Within hybrid DFT (HSE06), Co₂Cr₃O₁₂ (No. 60) is found to have a calculated smallest direct band-gap energy Eg,dir of 2.78 eV.
Zn2AlPN4 (Pmn21) was studied in hybrid DFT (HSE06), where its heat of formation equals -0.74 eV/atom.
Within DFT (r2SCAN), Zn3Ge5Re4O6N10 (Cm) is found to have a mass density of 8.74 g cm⁻³, a signed distance to the hull of all other phases (positive above) of 12 meV/atom and an atomisation energy per atom of 4.98 eV/atom.
a (110)-oriented MgPtTe surface (No. 216) was studied in DFT (r2SCAN), where its surface energy per unit area equals 0.64 J m⁻².
LaF₃ (No. 194) (spin-paired calculation) was studied in DFT (r2SCAN), where its calculated smallest direct band-gap energy Eg,dir equals 6.85 eV. Measurements on LaF3 (P-3c1) find a band gap of 9.7 eV.
La₅ThAlGe₅ (No. 11) was studied in DFT-PBEsol, where its heat of formation equals -0.77 eV/atom.
Within DFT-PBEsol, orthorhombic SrRuO₃ is found to have a bulk modulus B of 144 GPa. In experiments on SrRuO3 (Pnma), the bulk modulus is 192 GPa (orthorhombic perovskite, powder, 300 K, high-pressure XRD equation of state).
ThFe₂Ga₂C (No. 123) was studied in DFT (r2SCAN) (remark: the magnetic order is undecided), where its magnetization M equals 0.70 Bohr magnetons per atom.
TiNb₂MoO₁₀ (No. 11) was studied in rev-vdW-DF2, where its mass density equals 4.24 g cm⁻³ and its signed distance to the hull of all other phases (positive above) equals 42 meV/atom.
Na₂RuRhGa₄ (No. 123) was studied in DFT-PBEsol, where its magnetization M equals 0.00 Bohr magnetons per atom.
Within DFT (r2SCAN), Ba4Pt6O19 (I23) (remark: the crystal is unstable) is found to have a reaction energy for O₂ evolution of -0.22 eV per molecule.
InCrNbO7 (P3) was studied in r2SCAN+rVV10, where its V/N equals 13.4 A^3/atom.
Sc₃O (No. 164) was studied in DFT (r2SCAN), where its mass density equals 3.31 g cm⁻³, its signed distance to the hull of all other phases (positive above) equals 71 meV/atom, its atomisation energy per atom equals 5.27 eV/atom and its total density of states (TDOS) at EF equals 0.45 per eV per atom.
YBi₃O₉ (No. 162) was studied in r2SCAN+rVV10, where its heat of formation equals -1.40 eV/atom.
Tl₂TiO₅ (No. 55) was studied in hybrid DFT (HSE06), where its V/N equals 12.7 A^3/atom.
Within r2SCAN+rVV10, a (121)-oriented BaHgSe₂ surface (No. 26) is found to have a surface energy per unit area of 0.53 J m⁻².
BiAlO₃ (No. 26) was studied in r2SCAN, averaged at 300 K, over all directions, where its average hole effective mass equals 0.65 m₀.
Ba3Sr(O2)4 (Cmmm) was studied in r2SCAN+rVV10, where its bulk modulus B equals 83 GPa.
CuAl2-type Mn₂B was studied in DFT (r2SCAN), where its heat of formation equals -0.27 eV/atom. In the lab, Mn2B (I4/mcm) shows a formation enthalpy of -91.6 kJ/mol, or -0.316 eV/atom (tetragonal, 298 K).
Within r2SCAN+U, a (210)-oriented Be₂NiAl₂GeO₈ surface (No. 11) (remark: may be polar) is found to have a surface energy per unit area of 2.10 J m⁻².
MoTc2B (Cmcm) was studied in DFT (r2SCAN), where its magnetization M equals 0.00 Bohr magnetons per atom.
Within DFT (r2SCAN), BaGeO3 (Cmcm) is found to have an elastic shear modulus of 30 GPa and a Young's modulus E of 78 GPa.
NiMn2TiO6 (R-3) was studied in r2SCAN+U, where its bulk modulus B equals 189 GPa.
Within r2SCANh, Ti₂TaP₆TeO₂₄ (No. 146) is found to have a magnetization M of 0.00 Bohr magnetons per atom.
Within DFT (r2SCAN), a (100)-oriented CdZn₃(NH₂)₂F₆ surface (No. 31) is found to have a surface energy per unit area of 0.30 J m⁻².
Within DFT (r2SCAN), T2-MgAl₂C₂ (No. 164) is found to have a mass density of 2.99 g cm⁻³, a signed distance to the hull of all other phases (positive above) of -38 meV/atom and an atomisation energy per atom of 5.02 eV/atom.
Within r2SCANh, RaCd₃₀S₃₁ (No. 148) is found to have a calculated Eg of 1.51 eV.
AgAu₆Sc₇O₁₄ (No. 176) was studied in hybrid DFT (HSE06), where its calculated Eg equals 3.11 eV.
Within HSE06+D3, GeSi₁₅C₁₆ (No. 6) is found to have a calculated Eg of 3.02 eV.
Within DFT (r2SCAN), a (0001)-oriented Tl₂Ir₂O₇ surface (No. 152) is found to have a surface energy per unit area of 1.09 J m⁻².
Within hybrid DFT (HSE06), LaWN₃ (No. 161) is found to have a calculated smallest direct band-gap energy Eg,dir of 2.31 eV, a calculated band-gap energy (incl. SOC) of 1.99 eV, a mass density of 9.44 g cm⁻³ and a signed distance to the hull of all other phases (positive above) of -56 meV/atom. In the lab, LaWN3 (R3c) shows a smallest direct gap of 2.2 eV (powder) and a band gap of 1.2 eV (powder).
a (001)-oriented Sc₂Ir₃Al₉ surface (No. 15) was studied in DFT (r2SCAN), where its surface energy per unit area equals 1.91 J m⁻².